Simulation summary

1. Si3CGe2 in P3m1, at 4 GPa: DFT-PBEsol lattice parameter along the a axis 3.586 Å, c 9.040 Å, theoretical density 3.985 g cm⁻³, average nearest-neighbor distance ⟨dNN⟩ 2.129 Å, minimum distance from Ge to its nearest neighbors 2.285 Å, d_max from Ge to its first coordination shell 2.357 Å
2. wurtzite cadmium(II) telluride, +1% (11-20) biaxial strain: SevenNet-l3i5+D3(BJ) (machine-learned potential) total energy per atom referenced to zero strain 1.109 meV per atom, avg. in-plane stress (+ = tension) 0.514 GPa
3. EuAl2Si2 in P-3m1: DFT-PBEsol calculated electronic band gap 0.00 eV
4. monoclinic Ga5P2As2Sb in No. 8: PET-OMAD-S+D3(BJ) (machine-learned potential) (remark: without LO-TO splitting) ω_max(Γ) 363 cm⁻¹
5. cubic Ba2SnTiO6 in No. 225, +2% (001) biaxial strain: PET-OMat-S+D3(BJ) (machine-learned potential) total energy per atom referenced to zero strain 9.329 meV per atom, avg. in-plane stress (+ = tension) 5.326 GPa
6. orthorhombic TiNiSi in Pnma, +3% uniaxial strain along [010]: MACE-MPA-0 (machine-learned potential) total energy per atom referenced to zero strain 5.019 meV per atom, stress along the uniaxial loading direction (positive for tension) 4.035 GPa
7. monoclinic Y7AlN8 in No. 8: hybrid DFT (HSE06) calculated direct band gap 2.430 eV
8. orthorhombic ditantalum pentoxide in No. 65, uniaxially strained by +2% along [010]: GW (G₀W₀@PBE) calculated direct band gap 4.106 eV [measured: unstrained Ta2O5 (Amm2): band gap 4.0 eV (powder, diffuse reflectance)]
9. sulvanite copper niobium sulfide, uniaxially strained by +2% along [001]: AM05+U calculated direct band gap 2.296 eV
10. Pb2HfTiO6 in I4mm: HSE03 calculated direct band gap 3.671 eV
11. cubic CsRbHfI6 in No. 216: HSE03 calculated electronic band gap 2.74 eV
12. ScAgO3 in Pm-3m: DFT-PBEsol volume 12.2 A^3/atom